Computed values

## rhombohedral SrTiO3 (strontium titanium oxide) (R3m)
PBE results
remark: without LO-TO splitting
maximum zone-center phonon frequency (no LO-TO splitting): 542 cm⁻¹
experimental value: SrTiO3 (cubic perovskite, Pm-3m): highest zone-centre phonon = 546 cm⁻¹ (earlier experimental reports)